First-principles data

[PBE] BeB5P3 (P-42m): modulus of rigidity (G) = 166 GPa, Young's modulus E = 375 GPa
[r2SCAN+U] SrSc2O4 (Cmcm): formation energy per atom = -3.70 eV per atom
[r2SCAN+U] Ca2FeO3Br (P4/nmm): maximum local moment m_max = 3.76 μB, volume magnetization μ_0M = 0.00 T, energy of the lowest non-ferromagnetic order relative to the ferromagnetic state = -219 meV per magnetic atom
[HSE06] BPO4 (Pc): calculated E_gap = 9.19 eV
[PBE] KSbP2S6 (P21): calculated E_gap = 2.28 eV; vs experiment: band gap 2.9 eV (powder, 295 K, UV-vis diffuse reflectance)
[r²SCAN] NaLiTe (F-43m): mean atomic volume = 24.3 Å³/atom; vs experiment: NaLiTe (Pnma): volume 25.07 Å³/atom (diffraction)
[r2SCAN+rVV10] VNS4 (P-1): mean atomic volume = 21.1 Å³/atom
[r2SCAN+rVV10] K2NiCl6 (Fm-3m): mean atomic volume = 23.7 Å³/atom
[r2SCAN+U] Fe3Al2B3O12 (Ia-3d): formation energy per atom = -2.40 eV per atom
[r2SCAN+U] BaLaTi2O6 (Fm-3m): formation energy per atom = -3.47 eV per atom
[PBE] Lu4Nb2O11 (P-1): crystal density = 8.20 g/cm³, decomposition energy (negative if stable) = 31 meV per atom, E_coh = 7.03 eV per atom
[r²SCAN] FeV2S4 (C2/m): net spin moment = 0.00 μB/atom
[HSE06] Hg2As3I (C2/c): calculated minimum vertical gap between the valence and conduction bands = 1.47 eV
[r²SCAN] CaNiIr (Imma): mean atomic volume = 16.4 Å³/atom
[r2SCAN+D4] CP2O3NF3 (P1): formation energy per atom = -1.75 eV per atom
[r2SCAN+U] CoRuO4 (I41md): degree of spin polarisation of a current flowing in the best direction = 0.0 %, max. AM spin splitting = 0.00 eV, average altermagnetic (AM) splitting of opposite-spin bands = 0.000 eV, E(lowest non-altermagnetic order) − E(lowest altermagnetic order) = -374.8 meV per magnetic atom